DFT results

Cd2SnS3 (C2/m), C2/m order; HSE06 (remark: doubtful: it includes the strain energy of another functional's geometry); total energy with respect to the Immm-ordered phase: -9.871 meV atom⁻¹
Ga₂Co₂Se₅ (#164); HSE06; spin polarization near E_F: 100 %; largest on-site spin moment: 1.411 μB
TaAg₂LiSe₄ (#82), ε_[100] = -3%, uniaxial; SG4; mean atomic volume: 25.0 Å³ per atom
Ni₂RhCr (#22), -1.2% equibiaxial strain in (001); LAK; total magnetic moment per atom: 0.25 μB/atom
Fe₂Y₄Mg₃ (#10); r2SCAN+SOC; total magnetic moment per atom: 0.34 μB/atom
MoV₈Nb (#12); MACE-MPA-0 (machine-learned potential); formation energy per atom: -0.01 eV per atom
niobium disilicide (NbSi₂) (#63); HSE12s+SOC; mean atomic volume: 14.8 Å³ per atom; vs experiment: NbSi2 (P6222): volume = 14.60 Å³/atom (diffraction)
Zr₂LaNaO₆ (#146); HSE06; a-axis lattice constant: 5.736 Å; unit-cell edge length c: 14.25 Å; crystal density: 5.403 g/cm^3; mean NN distance: 2.132 Å; distance from zirconium to the closest atom in its first coordination shell: 2.047 Å; maximum distance from Zr to its first-shell neighbors: 2.149 Å
Fe₃VTa₄ (#139); PBEsol; total magnetic moment per atom: 0.17 μB/atom
Al2SeS, sheet, on the lattice of Ga2SeS; HSE06@PBE; calculated lowest direct bandgap: 3.448 eV
CaSrO₂ (#164), P3̄m1-ordered, unlike-pair fraction 12%; r2SCAN; formation energy per atom: -2.96 eV per atom
IrCu4Ag (P3m1), +2% uniaxial strain along [11-20]; r2SCAN; a-axis lattice constant: 2.644 Å; unit-cell edge length c: 12.86 Å; crystal density: 11.65 g/cm^3; mean NN distance: 2.552 Å; distance from iridium to the closest atom in its first coordination shell: 2.627 Å; maximum distance from Ir to its first-shell neighbors: 2.927 Å